Q: What does GGA-PBEsol give for orthorhombic VTaO$_{4}$ (space group Pmc2$_{1}$, orthorhombic)?
A: The volume is 12 Å³ per atom.

Q: What does r²SCAN give for tetragonal ZrCo$_{2}$Si$_{2}$ (space group I4/mmm, tetragonal)?
A: The volume is 13 Å³ per atom.

Task: estimate the PET-OMAD-S (machine-learned potential) result for α-lithium nitride (-1% biaxial strain in the (0001) plane).
Answer: volume 11 Å³ per atom
In the lab, unstrained Li3N (P6/mmm) shows a volume of 11.36 Å³/atom (diffraction).

Q: What does BEEF-vdW give for trigonal AgCu$_{4}$Ir (space group P3m1, trigonal)?
A: The volume is 14 Å³ per atom.